DFT results

AgCu2SbTe4 [I-42m]
functional: DFT (LDA)
D(E) averaged from about 0.2 eV below to about 0.2 eV above E_F: 0.294 states/eV per atom

TiNbMoAl [P4mm]
functional: HSEsol
D(E) averaged from about 0.2 eV below to about 0.2 eV above E_F: 0.312 states/eV per atom
mean magnitude of the group velocity on the Fermi surface: 3.428 10⁵ m/s

La2CoNiO6 [R-3]
functional: r²SCAN+SOC
D(E) averaged from about 0.2 eV below to about 0.2 eV above E_F: 0.652 states/eV per atom
maximum site-projected spin moment: 1.466 μ_B
maximum absolute local orbital moment: 0.168 μ_B

LaSn2Sb [P4/mmm]
functional: DFT-r2SCAN
D(E) averaged from about 0.2 eV below to about 0.2 eV above E_F: 0.553 states/eV per atom

AlNiCu2 [Pmm2]
functional: r²SCAN+rVV10
D(E) averaged from about 0.2 eV below to about 0.2 eV above E_F: 0.362 states/eV per atom
mean magnitude of the group velocity on the Fermi surface: 6.398 10⁵ m/s

TiGe3 [I4/mmm]
functional: DFT-PBEsol
D(E) averaged from about 0.2 eV below to about 0.2 eV above E_F: 0.612 states/eV per atom
mean magnitude of the group velocity on the Fermi surface: 4.593 10⁵ m/s

Ti2Ru3Al [P4/mmm], under biaxial strain of +2.4% in the (001) plane
functional: DFT-r2SCAN
D(E) averaged from about 0.2 eV below to about 0.2 eV above E_F: 0.448 states/eV per atom
strain energy: 22.20 meV atom⁻¹
average in-plane stress (σ_xx + σ_yy)/2 (tensile > 0): 10.26 GPa

Sn2MoS2Se4 [P-3m1]
functional: r²SCAN+SOC
D(E) averaged from about 0.2 eV below to about 0.2 eV above E_F: 0.214 states/eV per atom
maximum site-projected spin moment: 1.965 μ_B
maximum absolute local orbital moment: 0.067 μ_B

HfW2N2 [Immm]
functional: DFT (LDA)
D(E) averaged from about 0.2 eV below to about 0.2 eV above E_F: 0.378 states/eV per atom

YScC [P2/m], +1.6% [010] uniaxial strain
functional: MVS
D(E) averaged from about 0.2 eV below to about 0.2 eV above E_F: 0.601 states/eV per atom

Mn5Ni [P-62m]
functional: DFT-PBEsol
D(E) averaged from about 0.2 eV below to about 0.2 eV above E_F: 1.280 states/eV per atom
arithmetic mean of the Voigt and Reuss shear moduli: 132.2 GPa
VRH-averaged elastic modulus E: 346.3 GPa
C11: 470.6 GPa
C12: 254.2 GPa
C13: 178.6 GPa

YTiPO [P4/nmm]
functional: rSCAN
D(E) averaged from about 0.2 eV below to about 0.2 eV above E_F: 0.416 states/eV per atom

1T-TaSe2 [P-3m1], -0.8% [11-20] uniaxial strain
functional: BEEF-vdW
D(E) averaged from about 0.2 eV below to about 0.2 eV above E_F: 0.550 states/eV per atom
mean magnitude of the group velocity on the Fermi surface: 4.870 10⁵ m/s
strain energy: 0.571 meV atom⁻¹
σ (uniaxial, tension positive): -0.942 GPa

Ge2In2STe4 [P-3m1]
functional: rev-vdW-DF2
D(E) averaged from about 0.2 eV below to about 0.2 eV above E_F: 0.257 states/eV per atom

BaMg2PtAu [I4mm]
functional: rMS-RPBEl
D(E) averaged from about 0.2 eV below to about 0.2 eV above E_F: 0.423 states/eV per atom

ScCuAl2 [P4/mmm]
functional: revTPSS
D(E) averaged from about 0.2 eV below to about 0.2 eV above E_F: 0.517 states/eV per atom
mean magnitude of the group velocity on the Fermi surface: 5.593 10⁵ m/s

L12 Ni3Co
functional: LAK
D(E) averaged from about 0.2 eV below to about 0.2 eV above E_F: 1.428 states/eV per atom
mean magnitude of the group velocity on the Fermi surface: 2.243 10⁵ m/s
spin polarization near the Fermi level: -85.00 %
maximum site-projected spin moment: 2.110 μ_B
experiment: Ni3Co (alloy, Fm-3m): ordered moment 1.9 μB (for Co, neutron diffuse scattering)

Ti6Si2P [P-62m], on the lattice of Ti6Ga2P
functional: DFT (LDA)
D(E) averaged from about 0.2 eV below to about 0.2 eV above E_F: 0.551 states/eV per atom

Mg3Au3Ge [R-3m]
functional: DFT-r2SCAN
D(E) averaged from about 0.2 eV below to about 0.2 eV above E_F: 0.320 states/eV per atom

Sc2Ru3Ga [Cmmm], cell parameters taken from Sc2Ru3Sn
functional: OFR2
D(E) averaged from about 0.2 eV below to about 0.2 eV above E_F: 0.995 states/eV per atom

MnRh2Al3 [P4/mmm], under biaxial strain of +1.5% in the (001) plane
functional: DFT-HSE06
D(E) averaged from about 0.2 eV below to about 0.2 eV above E_F: 0.229 states/eV per atom
spin polarization near the Fermi level: -21.78 %
maximum site-projected spin moment: 3.744 μ_B
strain energy: 4.838 meV atom⁻¹
average in-plane stress (σ_xx + σ_yy)/2 (tensile > 0): 3.353 GPa

Heusler AuAgZn2
functional: optB88-vdW
D(E) averaged from about 0.2 eV below to about 0.2 eV above E_F: 0.237 states/eV per atom
mean magnitude of the group velocity on the Fermi surface: 14.53 10⁵ m/s

CdIr2Sn2 [P-3m1]
functional: DFT-r2SCAN
D(E) averaged from about 0.2 eV below to about 0.2 eV above E_F: 0.365 states/eV per atom

Y2AsBi [P4/nmm]
functional: DFT (LDA)
D(E) averaged from about 0.2 eV below to about 0.2 eV above E_F: 0.251 states/eV per atom

MgTiAu2 [P6_3/mmc]
functional: r²SCAN+SOC
D(E) averaged from about 0.2 eV below to about 0.2 eV above E_F: 0.544 states/eV per atom

Ba2RhPd [R3m], +0.75% [1-100] uniaxial strain
functional: DFT-r2SCAN
D(E) averaged from about 0.2 eV below to about 0.2 eV above E_F: 0.542 states/eV per atom
mean magnitude of the group velocity on the Fermi surface: 3.082 10⁵ m/s
strain energy: 0.315 meV atom⁻¹
σ (uniaxial, tension positive): 0.343 GPa

La2CoGa [R3m]
functional: DFT (LDA)
remark: doubtful: the average over energy may be far from the value at the Fermi level itself, and can even change the other way
D(E) averaged from about 0.2 eV below to about 0.2 eV above E_F: 0.902 states/eV per atom

Ir2PdGa [P4/mmm], on the lattice of Ir2NiGa
functional: DFT-PBEsol
D(E) averaged from about 0.2 eV below to about 0.2 eV above E_F: 0.643 states/eV per atom
mean magnitude of the group velocity on the Fermi surface: 4.166 10⁵ m/s

ZrReS2Te2 [P3m1]
functional: DFT-r2SCAN
D(E) averaged from about 0.2 eV below to about 0.2 eV above E_F: 0.505 states/eV per atom

Mo2Si [I4/mcm], shear strain of +1.8% between the [100] and [001] directions
functional: DFT-HSE06
D(E) averaged from about 0.2 eV below to about 0.2 eV above E_F: 0.567 states/eV per atom
strain energy: 2.024 meV atom⁻¹
shear stress: 2.669 GPa

Ni2SnSb [R-3m]
functional: DFT (LDA)
D(E) averaged from about 0.2 eV below to about 0.2 eV above E_F: 0.612 states/eV per atom
mean magnitude of the group velocity on the Fermi surface: 7.695 10⁵ m/s

Ga2Al2PN3 [R3m]
functional: DFT-HSE06
D(E) averaged from about 0.2 eV below to about 0.2 eV above E_F: 0.064 states/eV per atom